hexagonal close-packed aluminium was studied in DFT (LDA) (remark: without LO-TO splitting), where its highest-frequency Γ mode without LO–TO splitting equals 319 1/cm.
Within SOGGA, tetragonal Pt$_{3}$In intermetallic in No. 139 is found to have a volume of 16 Å³ per atom. Experiment gives Pt3In (Pm-3m) a volume of 15.86 Å³/atom (diffraction).
Within DFT-HSE06, cubic yttrium silver silicide Y$_{2}$AgSi in No. 225 is found to have a calculated bandgap of 0.0 eV.
BaRh2Sb2 in I4/mmm was studied in DFT-r2SCAN, where its formation enthalpy equals -0.8 eV per atom.
Within DFT-PBEsol, monoclinic Ag$_{4}$Au$_{2}$TaNbSe$_{7}$S in No. 6 is found to have a K$_{0}$ of 29 GPa.
Within DFT-r2SCAN, trigonal InGa$_{3}$P$_{3}$Sb in No. 156 (at 2 GPa) is found to have a volume strain ε$_{V}$ of -2.660 %.
Within DFT-PBEsol, NiAu2CuSn2 in Immm (at 16 GPa) is found to have a lowest zone-center optical phonon frequency (negative if imaginary) of 61.01 1/cm.
Within DFT-PBEsol, tetragonal NbRu$_{3}$ intermetallic in No. 139 is found to have a formation enthalpy of -0.1 eV per atom.
orthorhombic Al$_{3}$InO$_{4}$Cl$_{4}$ in No. 42 was studied in HSE06+D3(BJ), where its K$_{0}$ equals 51 GPa.
Within PET-OMat-S (machine-learned potential), Au3AgZn4 in R-3m (remark: without LO-TO splitting) is found to have a highest-frequency Γ mode without LO–TO splitting of 150 1/cm.
orthorhombic indium aluminum phosphide InAl$_{5}$P$_{6}$ in No. 21 was studied in DD-RSH-CAM, where its calculated bandgap equals 2.5 eV.
Within optB86b-vdW, tetragonal TaNb$_{3}$ intermetallic in No. 129 is found to have a density of states within about 0.2 eV of the Fermi energy of 1.480 states/eV per atom.